DFT results

formula; space group; case; theory; remark; result; observed
(115)-oriented tetragonal Th₄Pd₁₅Zn surface; No. 123; -; PET-MAD; -; adsorption energy of intact H₂ from a machine-learned potential, with geometries optimized by the same potential -0.25 eV; -
LuNi4P2; P42/mnm; -; r²SCAN; -; net magnetization 0.00 μB/atom; -
monoclinic V₂O₃; -; -; r²SCAN+U; the magnetic order is undecided; net magnetization 0.00 μB/atom; -
orthorhombic CaMgO₂; No. 59; -; r²SCAN+rVV10; -; net magnetization 0.00 μB/atom; -
triclinic Mg₄Cd₈Zn₄Te₁₅Se; No. 1; -; HSEsol; -; atomic volume 31.7 Å^3/atom; -
anti-CdI2-type Ti₂O; -; -; r²SCAN+rVV10; -; atomic volume 12.0 Å^3/atom; -
monoclinic Sr₅SnNb₃₆O₉₆; No. 6; -; r²SCAN; -; formation energy per atom -2.94 eV atom⁻¹; -
tetragonal Cu₇Ag₂; No. 139; -; r²SCAN; -; net magnetization 0.00 μB/atom; -
beta-WB; -; ISPIN = 1; r²SCAN; -; "density 15.62 g/cc; cohesive energy E_c 7.44 eV atom⁻¹; DOS(E_F) 0.381 per eV per atom"; "WB (tetragonal, I41/amd): cohesive energy 7.73 eV per atom (atomization energy from thermochemical data at 298 K); WB (β, Cmcm): density 16 g/cm³"
rhombohedral CdAl₄As₄Se; No. 160; -; HSE06; -; net magnetization 0.00 μB/atom; -
triclinic FeGe₃; No. 2; -; r²SCAN; -; formation energy per atom 0.25 eV atom⁻¹; -
monoclinic LaSbS₃; No. 14; -; r²SCAN; -; atomic volume 27.2 Å^3/atom; -
trigonal La₇Ti₈MoSb₈O₄₈; No. 149; -; r²SCANh; the magnetic order is undecided; "largest atom-resolved magnetic moment 1.95 μB; magnetisation μ_0M 0.04 T"; -
In7AlSe20; Cm; -; r²SCAN+rVV10; -; atomic volume 27.4 Å^3/atom; -
Hf3Pt3Zn2; P63/mcm; -; r²SCAN; -; lowest antisite pair formation energy 0.93 eV; -
orthorhombic Sr₂HgS₃; No. 43; -; G0W0@r²SCAN (with r²SCAN's spin-orbit coupling added); -; "computed minimum direct band gap (G0W0+SOC) 2.54 eV; computed energy of the minimum direct gap above E_g in G₀W₀ with SO coupling 0.16 eV"; -
orthorhombic CsLi₂BS₃; No. 62; -; r²SCAN+rVV10; -; "density 2.67 g/cc; decomposition energy (negative if stable) -11 meV/atom; cohesive energy E_c 4.04 eV atom⁻¹"; -
(112̄2)-oriented trigonal HfZr₂C₃ surface; No. 164; sites: 1; RPA, on RPBE's structures; -; hydrogen adsorption energy in the random phase approximation -1.60 eV; -
(110)-oriented chalcopyrite MgSnP₂ surface; -; -; the study of adsorption in HSE06 (starting from r²SCAN's structures); -; CO adsorption energy (HSE06) -0.56 eV; -
olivine-type NaGdGeO₄; -; -; an estimate of Ce³⁺'s light (PBEsol ΔSCF and a learned potential's force constants); -; "estimated Stokes shift for trivalent cerium 0.45 eV; predicted full width at half maximum of each of the two Ce³⁺ emission sub-bands at 300 K 298 meV"; -
trigonal HoCuTeS; No. 156; -; r²SCAN+rVV10; -; formation energy per atom -1.32 eV atom⁻¹; -
orthorhombic Sr₈Y₃Cu₈FeNb₄O₃₂; No. 44; -; r²SCAN+U; -; formation energy per atom -2.58 eV atom⁻¹; -
orthorhombic ZnSnAsP; No. 24; -; r²SCAN; -; "hydrogenic donor ionization energy E_D 4.0 meV; effective Bohr radius of a hydrogenic donor 126.6 angstrom; static dielectric constant for point-charge screening 14.2"; -
(211)-oriented Heusler Ni₂NbGa surface; No. 225; ISPIN = 1; r²SCAN; -; surface energy σ 2.12 J/m^2; -
trigonal Hf₆CN₂; No. 162; -; PBEsol; -; "shear modulus G 61 GPa; modulus of elasticity 163 GPa"; -
CoNb4Te4; Pbam; -; r²SCAN+rVV10; -; "largest atom-resolved magnetic moment 1.32 μB; magnetisation μ_0M 0.00 T; absolute value of the spin polarization at E_F 0.00 %; lowest energy among non-FM spin configurations, referenced to FM -11 meV per magnetic atom"; -
(001)-oriented tetragonal KZnAs surface; No. 129; -; r²SCAN+rVV10; -; IP 1.62 eV; -
triclinic Cu₁₉Sn₁₆; No. 1; -; RPBE; +1.09 eV and +1.72 eV on other faces; RPBE adsorption energy of O relative to that of CO 1.19 eV; -
hexagonal CaRh₆As₄; No. 187; -; r²SCAN; -; "density 9.31 g/cc; decomposition energy (negative if stable) 0 meV/atom; cohesive energy E_c 4.91 eV atom⁻¹; DOS(E_F) 0.47 per eV per atom"; -
rhombohedral Ac₃Pt₈Au; No. 160; -; r²SCAN; -; "shear modulus G 46 GPa; modulus of elasticity 124 GPa"; -
alpha-Bi₂Se₃; -; -; HSE06; -; computed min. direct gap 0.82 eV; band gap 0.27 eV (tetradymite, 298 K)
(211)-oriented tetragonal W₂Si surface; No. 140; -; r²SCAN; -; surface energy σ 2.57 J/m^2; -